First-principles data

ScBiFe2O6 (R3) (at 3 GPa) was studied in DFT-PBE, where its atomic volume equals 12 Å³/atom.
Within SCAN, tetragonal lithium indium oxide (+2.4% isotropic strain within the (001) plane) is found to have an atomic volume of 11 Å³/atom.
FeMo2Mg2O8 (Cmce, #64) was studied in PBE+U, where its maximum local spin moment equals 3.700 Bohr magnetons.
Within DFT (r2SCAN), Hf4CoIr3Sb4 (P-43m) (-3% uniaxial strain along [111]) is found to have an atomic volume of 20 Å³/atom.
SOD-magnesium oxide was studied in SevenNet-l3i5 (machine-learned potential), where its total energy with respect to the P63/mmc structure equals 89.83 meV per atom.
Experimentally, In0.5Ga0.5N (alloy, wurtzite, P63mc) has a band gap of 1.75 eV (film, 295 K, optical absorption). Within DFT-PBEsol, ordered In0.5Ga0.5N (Cm, #8) (-4.5% axial strain in the [001] direction) is found to have a theoretical lowest direct band-gap energy E_dir of 0.462 eV.
Within B3LYP, ordered Hg0.5Zn0.5Se (R3m, #160) is found to have a theoretical energy gap of 1.1 eV.
SiGe (P63mc) (on the lattice of SiSn) was studied in DFT (LDA), where its C44 equals 37.38 GPa, its Poisson's ratio (Hill) equals -0.072, its speed of sound (longitudinal, polycrystalline) equals 4.923 km/s, its shear sound speed (polycrystalline) equals 3.597 km/s and its Debye temperature (elastic) equals 390.7 K.